ZnPtHf [Pnma] by r2SCAN => shear modulus 26 GPa, Young's modulus of elasticity 73 GPa
Pd₉Mn₂Nb [P4/mmm] by r2SCAN => V/N 15.0 Å³/atom
GdNa₂KBr₆ [P2₁] by r2SCAN (remark: the magnetic order is undecided) => maximum magnetic moment on an individual atom 6.97 μB, saturation magnetization 0.26 T, energy of the lowest non-ferromagnetic order relative to the ferromagnetic state 0.0 meV per magnetic atom
YBiTe3 [P21/m] by r²SCAN+D4 => B0 24 GPa
Y13Cd2 [P-1] by r²SCAN+rVV10 (remark: the magnetic order is undecided) => maximum magnetic moment on an individual atom 0.25 μB, saturation magnetization 0.00 T, absolute spin polarisation at the Fermi level 0.00 %, energy of the lowest non-ferromagnetic order relative to the ferromagnetic state -1 meV per magnetic atom
RbCdBr₃ (rubidium cadmium bromide) [Pnma] by r2SCAN => E_f -1.47 eV/atom; vs expt.: formation enthalpy -727 kJ/mol (by solution calorimetry)
Rh₃CaGe₂ [P6/mmm] by r2SCAN => V/N 17.0 Å³/atom
Fe₂Y₃Si₃ [Cmcm] by r2SCAN => crystal density 5.09 g/cm³, decomposition energy ΔEd (compound minus competing phases) 39 meV per atom, cohesive energy (E_coh) 5.10 eV/atom, D(EF) 0.38 per eV per atom
LuSeO₃F [P-1], no spin by r2SCAN => B0 41 GPa
Cd₂MgSe₃ [Imm2] by G₀W₀@r²SCAN (with r²SCAN's spin-orbit coupling added) => theoretical minimum direct band gap (G0W0+SOC) 2.44 eV, theoretical ΔEg (direct minus fundamental, SOC-corrected G0W0) 0.00 eV
Mo₄Lu₂O₁₅ [P2₁/c], interstitial Br (Brᵢ) by r²SCAN, against HSE06's band edges => donor transition level below the conduction band minimum 2.51 eV, defect acceptor level above the valence band edge 2.26 eV, min(ET − EV, EC − ET) for the deepest defect level 2.26 eV
AuBe4Cd3Sn8P16 [I-4] by r2SCAN => net spin moment 0.00 Bohr magnetons per atom
SnRh₄Sb [Cmcm], (132) slab by r2SCAN (remark: on (132), next to Rh) => r2SCAN H₂O* dissociation barrier 0.86 eV, DFT-r2SCAN reaction barrier for H₂O dissociation starting from the free molecule and clean surface 0.33 eV, dissociative chemisorption energy of H₂O with fragments on neighbouring sites at the r²SCAN level -0.20 eV, r2SCAN saddle-point energy for H₂O dissociation 0.329 eV
Ba₂SiSe₄ [P2₁/m] by HSE06 => theoretical direct band gap 3.25 eV, theoretical band gap in the presence of spin-orbit coupling 3.19 eV
schafarzikite-type zinc antimonite by HSE06 => theoretical E_gap 3.63 eV
rock-salt MnO [Fm-3m] by r²SCAN+U => theoretical direct band gap 2.70 eV
Ni₂Lu₇Te₂ [Imm2], (031) slab by r2SCAN => surface energy per unit area 1.02 J/m²
Ta3W [Immm] by r2SCAN => shear modulus 80 GPa, Young's modulus of elasticity 215 GPa
La3HgO2 [Immm] by r2SCAN => crystal density 7.66 g/cm³, decomposition energy ΔEd (compound minus competing phases) 10 meV per atom, D(EF) 0.57 per eV per atom
FeThAsN [P4/nmm] by BEEF-vdW => theoretical E_gap 0.00 eV
WSr₃N₄ [Pmn2₁], (110) slab by r2SCAN => ionization energy 2.24 eV
HgAg₂SiSe₄ [I-42m] by DD-RSH-CAM with spin-orbit coupling => theoretical DD-RSH-CAM direct–fundamental gap difference Eg,dir − Eg 0.03 eV
Hg2CdSeS2 [Cmc21], (310) surface by r2SCAN (remark: perhaps lowered by a distortion) => surface energy per unit area 0.25 J/m²
V₂P₄S₁₃ [P-1], (10-1) slab by r²SCAN+rVV10 => ionization energy 5.77 eV